When Zn4S2SeTe [P-4m2] is calculated with DFT (PBEsol) (remark: without LO-TO splitting), the highest zone-center phonon frequency is 306 cm⁻¹.
When Tl2LiAgThO4 [Cm] is calculated with PBEsol0+SOC, the bulk modulus is 36 GPa.
We ran HSE06 hybrid DFT on BaAgAl2 [R-3m] (remark: doubtful: it includes the strain energy of another functional's geometry) and found that its formation energy is -0.2 eV per atom.
We ran DFT (PBEsol) on YBaCuFeO5 [P4mm] (-1% uniaxial strain parallel to [001]) (remark: not the ground state; without LO-TO splitting) and found that its highest zone-center phonon frequency is 587 cm⁻¹. In the lab, unstrained YBaCuFeO5 (alloy, P4/mmm) shows a highest zone-centre phonon of 675 cm⁻¹ (300 K, Raman).
We ran PET-OMAD-S (machine-learned potential) on keutschite (AgCu2AsS4) and found that its bulk modulus is 76 GPa.
We ran r2SCAN meta-GGA on Fe4As3PTe4 [P1] (remark: doubtful) and found that its hole mass (harmonic mean over directions) is 1.136 m_e.
We ran DFT (PBEsol) on ordered PbSnSe0.5Te1.5 [R3m] (under biaxial strain of +1% in the (0001) plane) (remark: without LO-TO splitting) and found that its highest zone-center phonon frequency is 135 cm⁻¹.
We ran r²SCAN+SOC on FeNi3Al4 [P4/mmm] and found that its density of states within about 0.2 eV of the Fermi level is 0.562 states/eV per atom.
When NiAs-type SnCu [P63/mmc] (+1.5% shear strain between [0001] and [11-20]) is calculated with optB88-vdW, the lowest optical phonon at the zone centre (negative if imaginary) is 92.26 cm⁻¹.
When ordered Ba0.5Ca0.5Te [R3m] is calculated with RS-DDH, the theoretical band gap is 2.5 eV.
We ran vdW-DF2 on In3SbTe2 [Immm] (pressurized to 1.5 GPa) and found that its volume is 33 Å³ per atom.
We ran DFT (PBEsol) on L21 GdPd2In and found that its density of states within about 0.2 eV of the Fermi level is 0.557 states/eV per atom, its mean Fermi velocity is 6.273 10⁵ m/s, its spin polarisation near the Fermi level is -1.18 % and its largest spin moment on one atom is 6.997 μB.
We ran r2SCAN meta-GGA on TlInPd2F6 [Fm-3m] and found that its volume is 16 Å³ per atom.
When SrCo3Ga2 [P6/mmm] is calculated with DFT (PBEsol), the bulk modulus is 117 GPa.
When Li2TaNbO4 [P-6m2] (1 + 1 superlattice) is calculated with r2SCAN meta-GGA, the mean lattice thermal conductivity at 300 K is 21.18 W/(m K), the lattice thermal conductivity across the c axis at 300 K is 29.90 W/(m K), the lattice thermal conductivity along the c axis at 300 K is 3.717 W/(m K) and the mean lattice thermal conductivity at 300 K with a single isotope of each element is 21.41 W/(m K).
When AgLa2Y [P4/mmm] is calculated with OFR2, the volume is 30 Å³ per atom.